Computed values

compound & space group & method & volume per atom [A^3/atom] & lab value \\
\hline
W$_{3}$Bi$_{17}$O$_{33}$ & No. 1 & r2SCAN+U & 16.1 & - \\
GaRhBa$_{2}$ & No. 160 & r2SCAN+rVV10 & 36.5 & - \\
Zn$_{2}$NiTi$_{3}$ & No. 99 & r2SCAN & 14.7 & - \\
C$_{9}$H$_{21}$Cl$_{2}$N$_{3}$OPt & No. 2 & r2SCAN+rVV10 & 9.1 & - \\
SnNbNi$_{2}$ & No. 194 & r2SCAN & 14.8 & SnNbNi2 (Fm-3m): volume = 14.74 Å³/atom (diffraction) \\
NiYSiC & No. 129 & r2SCAN & 14.4 & - \\
tetragonal LaPrCu$_{2}$O$_{2}$S$_{2}$ & P4mm, No. 99 & r2SCAN & 16.8 & - \\
WTaCaO$_{6}$ & No. 102 & r2SCAN+U & 12.5 & - \\
CoIrPt & I4mm & r2SCAN & 13.6 & - \\
Sc4BCl5 & C2/m & r2SCAN & 20.6 & - \\
Li$_{2}$NaCs$_{2}$I$_{5}$ & No. 12 & r2SCAN+rVV10 & 39.0 & - \\
Cu$_{6}$SrSb$_{4}$ & No. 174 & r2SCAN & 18.9 & - \\